DFT results

| crystal | symmetry | functional | modulus of rigidity [GPa] | modulus of elasticity [GPa] | measured |
|---|---|---|---|---|---|
| hexagonal LaPd5 | P6/mmm, no. 191 | PBEsol | 55 | 147 | - |
| monoclinic Sc2GeO5 | C2/c, no. 15 | r²SCAN | 67 | 176.5 | - |
| orthorhombic CaPtIn2 | Cmcm, no. 63 | r²SCAN | 33 | 87 | - |
| triclinic Ge4SeS3 | P-1, no. 2 | r2SCAN+rVV10 | 22 | 54 | - |
| monoclinic Ca3Pr2Pb4 | P21/c, no. 14 | r²SCAN | 29 | 72 | - |
| γ-Si3N4 | Fd-3m | r²SCAN | 274 | 640 | shear modulus 247.5 GPa (cubic spinel (gamma), ceramic, Brillouin scattering), Young's modulus 583.8 GPa (cubic spinel (gamma), ceramic, Brillouin scattering) |
| monoclinic Fe3Ga4 | C2/m, no. 12 | r²SCAN | 67 | 170 | - |
| orthorhombic HfTi2N2 | Immm, no. 71 | r2SCAN+rVV10 | 144 | 354 | - |
| Tl2Ag2GeTe4 | Fmm2 | r2SCAN+rVV10 | 13 | 34 | - |
| monoclinic Mo2SeS3 | P21/m, no. 11 | r2SCAN+rVV10 | 38 | 92 | - |
| orthorhombic MgZn2S3 | Cmc21, no. 36 | r²SCAN | 29 | 76 | - |
| orthorhombic Sc3Mg2Tc | Cmmm, no. 65 | r²SCAN | 31 | 81 | - |
| Sn2Sb2Te4S | P-3m1 | r2SCAN+rVV10 | 23 | 57 | - |
| triclinic Mg5O2(AsO4)2 | P-1, no. 2 | r2SCAN+U | 44 | 107 | - |
| rhombohedral Li2Sr2Mg15 | R-3m, no. 166 | r²SCAN | 22 | 53 | - |
| orthorhombic Y2RhSi | Amm2, no. 38 | r²SCAN | 29 | 79 | - |
| Sc6Mg2N | Fm-3m | PBEsol | 46 | 112 | - |
| hexagonal Mg2SbN | P63/mmc, no. 194 | r2SCAN+rVV10 | 41 | 105 | - |
| Ho3ONSe2 | C2/m | r2SCAN+rVV10 | 49 | 124 | - |
| cubic Ti3GaC4 | Pm-3m, no. 221 | PBEsol | 146 | 364 | - |
| orthorhombic Al2SiTe | Pna21, no. 33 | r²SCAN | 32 | 81 | - |
| NdCdGa | P-62m | r²SCAN | 46 | 112 | - |
| monoclinic In3Se2S2 | C2/m, no. 12 | r²SCAN | 29 | 73 | - |
| Sr2GaGeN | P21/m | r2SCAN+rVV10 | 38 | 92 | - |
| hexagonal Ti5Si3B | P63/mcm, no. 193 | r²SCAN | 121 | 291 | - |
| hexagonal TiS (titanium(II) sulfide) | P-6m2, no. 187 | r²SCAN | 107 | 259 | - |
| Hf4BN3 | Pm-3m | r²SCAN | 179 | 433 | - |
| hexagonal Mg7Ga4 | P-6m2, no. 187 | r²SCAN | 32 | 79 | - |
| monoclinic BaSrCeZrO6 | P21, no. 4 | r²SCAN | 63 | 165 | - |
| orthorhombic Zr3Se4 | Cmmm, no. 65 | r²SCAN | 42 | 108 | - |
| wurtzite-stannite Cu2MnGeS4 | - | r²SCAN | 30 | 79 | - |
| beta-gallium oxide hydroxide | Pmn21, no. 31 | r2SCAN+rVV10 | 106 | 260 | - |